DFT results

* tetragonal KCoO2 (space group P4/nmm): derived from a Pourbaix diagram (r2SCAN+U, with tabulated energies of ions and oxides) largest driving force per Co atom to decompose in water at pH 0 from 1.23 to 1.8 V 2.54 eV